When hexagonal silica (P6222) (uniaxial strain ε = -1.6% along [0001]) is calculated with HSE06@PBE, the computed smallest direct gap is 7.798 eV. In experiments on unstrained SiO2 (P42/mnm), the optical gap is 8.75 eV (single crystal, 290 K, optical absorption threshold).
We ran HSE06 on orthorhombic BiCd2PSe6 (Cmc21) and found that its computed smallest direct gap is 1.512 eV.
When triclinic C14H14N4O6 (P-1) (at 4.5 gigapascals) is calculated with RS-DDH, the computed smallest direct gap is 4.757 eV.
We ran r²SCAN+rVV10 on ScGa2YN4 (Pmm2) and found that its computed smallest direct gap is 2.363 eV.